Calculated properties

At the r²SCAN level, Ba3Sn2N2 [No. 11] shows a phonon-limited resistivity at 300 K along the best direction of 19.86 μΩ cm. At the r²SCAN level, BaZnSi [No. 194] shows a phonon-limited resistivity at 300 K along the best direction of 46.60 μΩ cm. According to GGA-PBEsol, Y3Se2S2 [No. 12] has a phonon-limited resistivity at 300 K along the best direction of 25.31 μΩ cm, a ratio of the highest to the lowest resistivity by direction of 1.86, a phonon-limited resistivity at 77 K by Ziman's formula of 5.15 μΩ cm, a rise of the phonon-limited resistivity with temperature at 300 K of 0.367 % per K, a Drude lifetime of the electrons at 300 K of 13.1 fs and a plasma energy in PBEsol of 3.31 eV. At the GGA-PBEsol level, Ba3Cu3Si2 [No. 166] shows a phonon-limited resistivity at 300 K along the best direction of 57.79 μΩ cm, a ratio of the highest to the lowest resistivity by direction of 1.21, a phonon-limited resistivity at 77 K by Ziman's formula of 14.46 μΩ cm, a rise of the phonon-limited resistivity with temperature at 300 K of 0.344 % per K, a Drude lifetime of the electrons at 300 K of 7.1 fs and a plasma energy in PBEsol of 3.24 eV. According to r²SCAN, La3Pd4 [No. 148] has a phonon-limited resistivity at 300 K along the best direction of 55.19 μΩ cm. According to GGA-PBEsol, La3Pd4Ge4 [No. 71] has a phonon-limited resistivity at 300 K along the best direction of 69.10 μΩ cm, a ratio of the highest to the lowest resistivity by direction of 1.76, a phonon-limited resistivity at 77 K by Ziman's formula of 18.85 μΩ cm, a rise of the phonon-limited resistivity with temperature at 300 K of 0.343 % per K, a Drude lifetime of the electrons at 300 K of 4.6 fs and a plasma energy in PBEsol of 3.51 eV. According to GGA-PBEsol, Fe6BP [No. 11] has a phonon-limited resistivity at 300 K along the best direction of 58.37 μΩ cm, a mean spin polarisation of a current that phonons alone scatter of 75 %, a size of the mean spin polarisation of a current that phonons alone scatter of 75 % and a largest spin polarisation along any direction of a current that phonons alone scatter of 86 %. At the r²SCAN level, Mo2BC [No. 63] shows a phonon-limited resistivity at 300 K along the best direction of 36.10 μΩ cm. At the GGA-PBEsol level, YSc2O4 [No. 63] shows a phonon-limited resistivity at 300 K along the best direction of 22.34 μΩ cm, a ratio of the highest to the lowest resistivity by direction of 6.63, a phonon-limited resistivity at 77 K by Ziman's formula of 3.83 μΩ cm, a rise of the phonon-limited resistivity with temperature at 300 K of 0.438 % per K, a Drude lifetime of the electrons at 300 K of 12.0 fs and a plasma energy in PBEsol of 2.92 eV. At the r²SCAN level, Pr3Ni4Ge4 [No. 71] shows a phonon-limited resistivity at 300 K along the best direction of 48.34 μΩ cm. According to GGA-PBEsol, LaTh [P4/mmm] has a phonon-limited resistivity at 300 K along the best direction of 37.67 μΩ cm, a ratio of the highest to the lowest resistivity by direction of 1.18, a phonon-limited resistivity at 77 K by Ziman's formula of 9.04 μΩ cm, a rise of the phonon-limited resistivity with temperature at 300 K of 0.339 % per K, a Drude lifetime of the electrons at 300 K of 3.2 fs and a plasma energy in PBEsol of 6.16 eV. At the GGA-PBEsol level, SrGe2 [No. 164] shows a phonon-limited resistivity at 300 K along the best direction of 35.31 μΩ cm, a ratio of the highest to the lowest resistivity by direction of 2.84, a phonon-limited resistivity at 77 K by Ziman's formula of 7.89 μΩ cm, a rise of the phonon-limited resistivity with temperature at 300 K of 0.356 % per K, a Drude lifetime of the electrons at 300 K of 23.6 fs and a plasma energy in PBEsol of 2.14 eV. According to r²SCAN, Zr3AlC [No. 127] (spin-orbit: if heavy) has a phonon-limited resistivity at 300 K along the best direction of 35.85 μΩ cm, a ratio of the highest to the lowest resistivity by direction of 1.09, a phonon-limited resistivity at 77 K by Ziman's formula in r2SCAN, with any correction for spin-orbit coupling of 5.64 μΩ cm, a rise of the phonon-limited resistivity with temperature at 300 K in r2SCAN, with any correction for spin-orbit coupling of 0.381 % per K, a Drude lifetime of the electrons at 300 K in r2SCAN, with any correction for spin-orbit coupling of 14.1 fs and a plasma energy in r2SCAN, with any correction for spin-orbit coupling of 3.02 eV. According to GGA-PBEsol, Pt6AuSb [No. 225] has a phonon-limited resistivity at 300 K along the best direction of 28.66 μΩ cm, a ratio of the highest to the lowest resistivity by direction of 1.00, a phonon-limited resistivity at 77 K by Ziman's formula of 6.30 μΩ cm, a rise of the phonon-limited resistivity with temperature at 300 K of 0.341 % per K, a Drude lifetime of the electrons at 300 K of 10.6 fs and a plasma energy in PBEsol of 4.02 eV. According to GGA-PBEsol, NbCu2 [No. 191] has a phonon-limited resistivity at 300 K along the best direction of 3.55 μΩ cm, a ratio of the highest to the lowest resistivity by direction of 8.63, a phonon-limited resistivity at 77 K by Ziman's formula of 1.07 μΩ cm, a rise of the phonon-limited resistivity with temperature at 300 K of 0.374 % per K, a Drude lifetime of the electrons at 300 K of 24.0 fs and a plasma energy in PBEsol of 4.86 eV. According to r²SCAN, In4AsSe3 [I4/mmm] has a phonon-limited resistivity at 300 K along the best direction of 24.57 μΩ cm. According to r²SCAN, Y5GeS4 [I4/m] has a phonon-limited resistivity at 300 K along the best direction of 21.10 μΩ cm. According to r²SCAN, Nb3Rh7 [No. 12] has a phonon-limited resistivity at 300 K along the best direction of 23.03 μΩ cm. At the r²SCAN level, YCBr [No. 12] shows a phonon-limited resistivity at 300 K along the best direction of 34.89 μΩ cm. According to r²SCAN, Li8Cd3 [No. 166] has a phonon-limited resistivity at 300 K along the best direction of 19.60 μΩ cm. According to r²SCAN, Ti3MoC3 [No. 63] has a phonon-limited resistivity at 300 K along the best direction of 31.23 μΩ cm. According to r²SCAN, γ-Nb4N3 [No. 139] has a phonon-limited resistivity at 300 K along the best direction of 33.17 μΩ cm. At the GGA-PBEsol level, SrCoSi [No. 129] shows a phonon-limited resistivity at 300 K along the best direction of 15.45 μΩ cm, a ratio of the highest to the lowest resistivity by direction of 1.40, a phonon-limited resistivity at 77 K by Ziman's formula of 2.77 μΩ cm, a rise of the phonon-limited resistivity with temperature at 300 K of 0.376 % per K, a Drude lifetime of the electrons at 300 K of 22.6 fs and a plasma energy in PBEsol of 3.36 eV. At the GGA-PBEsol level, WC-type VN shows a phonon-limited resistivity at 300 K along the best direction of 18.69 μΩ cm, a ratio of the highest to the lowest resistivity by direction of 1.04, a phonon-limited resistivity at 77 K by Ziman's formula of 0.54 μΩ cm, a rise of the phonon-limited resistivity with temperature at 300 K of 0.579 % per K, a Drude lifetime of the electrons at 300 K of 82.3 fs and a plasma energy in PBEsol of 1.77 eV. As measured, VN (Fm-3m) has a plasma energy of 8.04 eV (film, 295 K, Drude-Lorentz fit to published optical spectra). At the GGA-PBEsol level, TiP-type ZrAs [P63/mmc] shows a phonon-limited resistivity at 300 K along the best direction of 27.51 μΩ cm, a ratio of the highest to the lowest resistivity by direction of 1.47, a phonon-limited resistivity at 77 K by Ziman's formula of 4.23 μΩ cm, a rise of the phonon-limited resistivity with temperature at 300 K of 0.370 % per K, a Drude lifetime of the electrons at 300 K of 19.2 fs and a plasma energy in PBEsol of 2.88 eV. At the r²SCAN level, Ti3B3N [No. 63] shows a phonon-limited resistivity at 300 K along the best direction of 31.83 μΩ cm. At the GGA-PBEsol level, Rh6Zn5Ga [No. 65] shows a phonon-limited resistivity at 300 K along the best direction of 4.07 μΩ cm, a ratio of the highest to the lowest resistivity by direction of 1.05, a phonon-limited resistivity at 77 K by Ziman's formula of 0.71 μΩ cm, a rise of the phonon-limited resistivity with temperature at 300 K of 0.357 % per K, a Drude lifetime of the electrons at 300 K of 26.9 fs and a plasma energy in PBEsol of 6.57 eV. At the GGA-PBEsol level, Zr4N5 [No. 12] shows a phonon-limited resistivity at 300 K along the best direction of 41.54 μΩ cm, a ratio of the highest to the lowest resistivity by direction of 4.18, a phonon-limited resistivity at 77 K by Ziman's formula of 5.41 μΩ cm, a rise of the phonon-limited resistivity with temperature at 300 K of 0.459 % per K, a Drude lifetime of the electrons at 300 K of 8.7 fs and a plasma energy in PBEsol of 2.83 eV. At the GGA-PBEsol level, Zr4CuGe [No. 97] shows a phonon-limited resistivity at 300 K along the best direction of 55.23 μΩ cm, a ratio of the highest to the lowest resistivity by direction of 1.78, a phonon-limited resistivity at 77 K by Ziman's formula of 13.22 μΩ cm, a rise of the phonon-limited resistivity with temperature at 300 K of 0.356 % per K, a Drude lifetime of the electrons at 300 K of 6.5 fs and a plasma energy in PBEsol of 3.10 eV. At the GGA-PBEsol level, ThGe2 [No. 65] shows a phonon-limited resistivity at 300 K along the best direction of 27.26 μΩ cm, a ratio of the highest to the lowest resistivity by direction of 2.72, a phonon-limited resistivity at 77 K by Ziman's formula of 7.81 μΩ cm, a rise of the phonon-limited resistivity with temperature at 300 K of 0.348 % per K, a Drude lifetime of the electrons at 300 K of 10.7 fs and a plasma energy in PBEsol of 3.40 eV. At the GGA-PBEsol level, Zr4C3O [Cmmm] shows a phonon-limited resistivity at 300 K along the best direction of 14.64 μΩ cm, a ratio of the highest to the lowest resistivity by direction of 1.28, a phonon-limited resistivity at 77 K by Ziman's formula of 1.03 μΩ cm, a rise of the phonon-limited resistivity with temperature at 300 K of 0.478 % per K, a Drude lifetime of the electrons at 300 K of 12.8 fs and a plasma energy in PBEsol of 4.87 eV. At the GGA-PBEsol level, ScZr2N2 [Immm] shows a phonon-limited resistivity at 300 K along the best direction of 22.06 μΩ cm, a ratio of the highest to the lowest resistivity by direction of 1.56, a phonon-limited resistivity at 77 K by Ziman's formula of 2.24 μΩ cm, a rise of the phonon-limited resistivity with temperature at 300 K of 0.439 % per K, a Drude lifetime of the electrons at 300 K of 8.9 fs and a plasma energy in PBEsol of 4.44 eV.